Computed values

[SCAN0] monoclinic Mo3S3Se2Te (Cm), +0.75% biaxial strain in the (001) plane: calculated direct band gap = 2.595 eV
[HSE06] scheelite ScVO4, +2% biaxial strain in the (110) plane: calculated direct band gap = 3.776 eV; vs experimental value: unstrained ScVO4 (I41/amd): optical gap = 3.49 eV (77 K, lowest band of the luminescence excitation spectrum)
[LDA] triclinic ordered Zn0.75Cd0.25S0.25Se0.5Te0.25 (P1), +1.6% uniaxial strain along [001]: calculated direct band gap = 0.739 eV
[HSE06] rhombohedral SrCdS2O8 (R-3): calculated direct band gap = 6.686 eV
[r2SCAN0+SOC] hexagonal Ba3BSbO3 (P63/mmc), on the lattice of Sr3BSbO3: calculated direct band gap = 3.035 eV
[DD-RSH-CAM] orthorhombic Sr2HfSe4 (Pbam), on the lattice of Sr2HfS4: calculated direct band gap = 1.829 eV
[r2SCAN] orthorhombic SrHfO3 (Cmcm), +2% biaxial strain in the (001) plane, other dimensions held: calculated direct band gap = 4.575 eV; vs experimental value: SrHfO3 (Pnma): band gap = 6.1 eV (film, spectroscopic ellipsometry)
[vdW-DF-cx] 2H-WSe2 (P63/mmc), +2.25% biaxial strain in the (0001) plane, other dimensions held: calculated direct band gap = 1.281 eV; vs experimental value: unstrained WSe2 (P63/mmc): smallest direct gap = 1.62 eV (spectroscopic ellipsometry)
[DSH] tetragonal WO3 (P4/ncc): calculated direct band gap = 3.013 eV; vs experimental value: WO3 (P21/c): smallest direct gap = 3.5 eV (direct optical gap, photoelectrochemical)
[HISS] monoclinic AgNCO (P21/m), +1% biaxial strain in the (001) plane: calculated direct band gap = 5.319 eV
[optB88-vdW] LuOBr (P4/nmm): calculated direct band gap = 4.196 eV
[PBEsol] Mg3Ga2O6 (R3m), -2.4% biaxial strain in the (0001) plane: calculated direct band gap = 2.883 eV
[r2SCANh] tetragonal FrNa2AsS4 (I-42m), +2.25% biaxial strain in the (100) plane, other dimensions held: calculated direct band gap = 3.234 eV
[PBEsol] monoclinic Fr3Cs3H2Cl4 (C2/m): calculated direct band gap = 2.855 eV
[HSE06] monoclinic Zn3PI3 (Pm), -2.4% uniaxial strain along [100]: calculated direct band gap = 3.020 eV
[MVS] trigonal ordered GaTe0.125Se0.875 (P3m1), +1.5% uniaxial strain along [11-20], other dimensions held: calculated direct band gap = 1.966 eV
[r2SCAN0] trigonal SrSbBiO6 (P312), +3% uniaxial strain along [11-20]: calculated direct band gap = 4.250 eV
[SCAN] orthorhombic Al3NPAs (Imm2): calculated direct band gap = 0.811 eV
[N12-SX] monoclinic Na2TlInBr4 (P2/m), -1.5% uniaxial strain along [100]: calculated direct band gap = 3.557 eV
[RS-DDH] Rb2TlInBr4 (P2/m): calculated direct band gap = 4.545 eV
[evGW@r2SCAN] Zn2GeSeS3 (Cm): calculated direct band gap = 4.078 eV
[r2SCANh] monoclinic Ag2HgGeS2Te2 (C2), -3% uniaxial strain along [010]: calculated direct band gap = 0.736 eV
[LDA] trigonal ScLiS2 (P3m1): calculated direct band gap = 2.384 eV
[HSE06] tetragonal ordered Ge0.75Si0.25 (P-4m2), +1.5% uniaxial strain along [001]: calculated direct band gap = 1.316 eV
[M05-2X] orthorhombic AgCNS (Pnnm), -1% biaxial strain in the (001) plane: calculated direct band gap = 6.064 eV
[DSH] CsLiZnSe2 (I-4m2): calculated direct band gap = 3.906 eV
[HSE12s] tetragonal AlGaSe5 (I-4): calculated direct band gap = 2.485 eV
[HSE06] rhombohedral Ba2La4SO7 (R3m), +4.5% biaxial strain in the (0001) plane: calculated direct band gap = 4.550 eV, strain energy Es = 38.86 meV per atom, average in-plane stress (tensile positive) = 6.079 GPa
[HSE06] ScAl2N3 (P3m1), at 8 GPa: calculated direct band gap = 4.295 eV
[HSE06] cubic NaAg2AlF6 (Fm-3m): calculated direct band gap = 4.789 eV
[r2SCAN] tetragonal Cs2HfBrI5 (I4mm): calculated direct band gap = 2.538 eV
[DD-PBE0] cubic Cs2SrCdCl6 (Fm-3m): calculated direct band gap = 7.431 eV